Ag1 La1 O3 (#221) by LAK (remark: doubtful) -> electronic density of states near the Fermi level (within about 0.2 eV) 0.168 states/eV per atom
Ag3 Au1 Sn4 (#10) by PW91 -> electronic density of states near the Fermi level (within about 0.2 eV) 0.382 states/eV per atom
CaMn2Se3 (P-3m1) by LDA (remark: not the ground state) -> electronic density of states near the Fermi level (within about 0.2 eV) 0.512 states/eV per atom, spin polarization P close to the Fermi level 27.17 %, maximum site-projected spin moment 4.163 Bohr magnetons
FeCo2Ni4Au (Pmm2), +2% biaxial strain in the (100) plane, other dimensions held by PBEsol -> electronic density of states near the Fermi level (within about 0.2 eV) 1.062 states/eV per atom, spin polarization P close to the Fermi level -68.99 %, maximum site-projected spin moment 2.735 Bohr magnetons, strain energy per atom 11.88 meV atom⁻¹, average in-plane stress (tensile positive) 8.199 GPa
hcp Mg (P63/mmc), -2.4% biaxial strain in the (11-20) plane, other dimensions held by PBE (remark: doubtful) -> electronic density of states near the Fermi level (within about 0.2 eV) 0.369 states/eV per atom
Ge1 Hf1 Ni1 (#129) by PBEsol -> electronic density of states near the Fermi level (within about 0.2 eV) 0.454 states/eV per atom
Sr2CuWO6 (strontium copper tungstate) (#225) by AM05 (remark: doubtful: the run may have ended in a false, metastable or unconverged electronic or spin state) -> electronic density of states near the Fermi level (within about 0.2 eV) 0.379 states/eV per atom, maximum site-projected spin moment 0.000 Bohr magnetons [experiment: Sr2CuWO6 (I4/m): ordered moment 0.57 μB (for Cu, 3 K, high-flux neutron powder diffraction)]
ordered Hf0.5Zr0.5N (#51), -2.4% equibiaxial strain in (010) by r²SCAN -> electronic density of states near the Fermi level (within about 0.2 eV) 0.230 states/eV per atom, strain energy per atom 27.09 meV atom⁻¹, average in-plane stress (tensile positive) -15.61 GPa